Computed values

| formula | symmetry | system | experimental value | functional | remark | result |
|---|---|---|---|---|---|---|
| CaPbCl4 | P4/mmm | - | - | HSE06 | - | computed band gap 4.33 eV |
| rhombohedral ordered Hg0.4Zn0.6S0.4Te0.6 | R3m | - | - | r²SCAN | - | formation energy -0.44 eV/atom |
| orthorhombic Sc5Cr | Cmmm | - | - | HSE06 | not the ground state | magnetic moment 0.14 μB/atom |
| tetragonal PdCu3 | I4/mmm | - | PdCu3 (P4/mmm): volume 12.50 Å³/atom (diffraction) | r²SCAN | - | volume 12.4 Å³/atom |
| triclinic BaPb3Ga4O10 | P1 | - | - | SevenNet-0 (machine-learned potential) | without LO-TO splitting | highest zone-center phonon 742 cm-1 |
| ZnHfN2 | P3m1 | at 20 GPa | - | r²SCAN | - | volume 11.0 Å³/atom |
| rhombohedral ordered Cd0.2Hg0.4Zn0.4Se | R3m | biaxially strained by +3.6% in the (0001) plane, cell otherwise fixed | - | r²SCAN | - | lowest optical phonon at the zone centre (negative if imaginary) 19.75 cm⁻¹ |
| rhombohedral Zr3C2 | R3m | - | - | PET-OMAD-S (machine-learned potential) | - | formation energy -0.77 eV/atom |
| orthorhombic Cs2AgF3 | Immm | - | - | r²SCAN | doubtful | hole mass (harmonic mean over directions) 4.828 m_e |
| hexagonal GaN | - | +1.2% axial strain in the [11-20] direction | unstrained GaN (P63mc): volume 11.52 Å³/atom (diffraction) | HSE06 | - | volume 11.4 Å³/atom |
| monoclinic Li2YScI8 | C2/m | - | - | LAK | doubtful | hole mass (harmonic mean over directions) 1.073 m_e |
| SrInO6I | P312 | - | - | r2SCAN+D3(BJ)-ATM | without LO-TO splitting | highest zone-center phonon 703 cm-1 |